Simulation summary

compound & symmetry & case & experimental value & theory & remark & ω_max(Γ) [cm-1] \\
\hline
rhombohedral In2AlGaO6 & R3 & -2% biaxial strain parallel to (0001) & - & GGA-PBE & without LO-TO splitting & 657 \\
rhombohedral ScBiFe2O6 & R3 & - & - & MACE-MPA-0 (machine-learned potential) & not the ground state; without LO-TO splitting & 569 \\
2H-LiNbS2 & - & uniaxial strain ∥ [11-20]: -3.6%, transverse dimensions constant & - & CHGNet 0.3.0 (machine-learned potential) & without LO-TO splitting & 377 \\
VSSe & - & nanosheet, ε_biax = -0.5% in plane & - & GGA-PBE & without LO-TO splitting & 408 \\
tetragonal K2ZrWSe6 & P4/mmm & - & - & PET-MAD-S 1.6 (machine-learned potential) & without LO-TO splitting & 244 \\
tetragonal GaAl2Sb3 & I-4m2 & -1% strain applied along the [001] axis & - & GGA-PBE & without LO-TO splitting & 326 \\
trigonal ScLuAl2O6 & P-3m1 & - & - & r²SCAN & without LO-TO splitting & 824 \\
trigonal NaNbO2 & P3m1 & - & - & MACE-MPA-0 (machine-learned potential) & doubtful: it relaxed to a cell whose proportions differ from the given one's by over 8%; without LO-TO splitting & 524 \\
MnOsPtGa & F-43m & - & - & PET-OMat-S (machine-learned potential) & not the ground state; without LO-TO splitting & 225 \\
trigonal SnGe3 & P-3m1 & +3% biaxial strain parallel to (0001) & - & PET-OMAD-S (machine-learned potential) & without LO-TO splitting & 255 \\
tetragonal cuprous aluminum tetrachloride & P-42c & - & - & GGA-PBEsol & without LO-TO splitting & 500 \\
tetragonal CuCo4Ni3 & P-4m2 & - & - & PET-OMat-S (machine-learned potential) & without LO-TO splitting & 270 \\
tetragonal HfTiC2 & P4/mmm & - & - & GGA-PBEsol & without LO-TO splitting & 650 \\
trigonal CdZnSe2 & P3m1 & 2 GPa & - & PW91 & without LO-TO splitting & 216 \\
Al2Mo & P-3m1 & - & - & RPBE & without LO-TO splitting & 397 \\
orthorhombic GeBi2Se2Te2 & Imm2 & - & - & PET-OMat-S (machine-learned potential) & without LO-TO splitting & 184 \\
m-hafnium oxide & - & - & highest zone-centre phonon 773 cm⁻¹ (Raman scattering) & PET-MAD-S 1.6 (machine-learned potential) & without LO-TO splitting & 770 \\
rhombohedral GeSi6C6Sn & R3m & - & - & MACE-MPA-0 (machine-learned potential) & without LO-TO splitting & 813 \\
MoSi2-type Au2Al & - & 16 GPa & - & r²SCAN & without LO-TO splitting & 250 \\
rutile MgF2 & P42/mnm & -0.8% uniaxial strain along [110] & unstrained MgF2 (rutile, P42/mnm): highest zone-centre phonon 511.2 cm⁻¹ (single crystal, 300 K, Raman spectroscopy) & GGA-PBE & without LO-TO splitting & 499 \\
WMoS2Se2 & P-6m2 & at 8 GPa & - & SevenNet-l3i5+D3(BJ) (machine-learned potential) & without LO-TO splitting & 447 \\
cubic TiAu & Pm-3m & lattice parameters set to TiZn values & - & MACE-MPA-0 (machine-learned potential) & without LO-TO splitting & 188 \\
GaSe & C2/m & - & GaSe (P-6m2): highest zone-centre phonon 306 cm⁻¹ (Raman) & DFT-LDA & doubtful: it relaxed to a cell whose proportions differ from the given one's by over 8%; without LO-TO splitting & 301 \\
rhombohedral In2Al3NAs4 & R3m & - & - & PET-OMAD-S (machine-learned potential) & without LO-TO splitting & 690 \\
trigonal Al6As2PSb3 & P31m & - & - & GGA-PBE & without LO-TO splitting & 389 \\
orthorhombic PdNi3 & Cmmm & - & - & MACE-MPA-0 (machine-learned potential) & without LO-TO splitting & 271 \\
tetragonal diplatinum silicide & - & +2.4% strain applied along the [100] axis & - & GGA-PBEsol & without LO-TO splitting & 344 \\
In3P2As & Imm2 & - & - & GGA-PBE & without LO-TO splitting & 311 \\
NaInSe2 & R-3m & +1.2% uniaxial strain along [1-100] & - & revPBE+D3(BJ) & without LO-TO splitting & 216 \\
tetragonal NiCu2 & I4/mmm & - & - & PET-MAD-S 1.6 (machine-learned potential) & without LO-TO splitting & 252 \\
AlH3 & R-3c & +2% uniaxial strain along [0001], other dimensions held & - & DFT-LDA & without LO-TO splitting & 1861 \\
Cu5NiSn2 & Pmm2 & - & - & MACE-MPA-0 (machine-learned potential) & without LO-TO splitting & 202 \\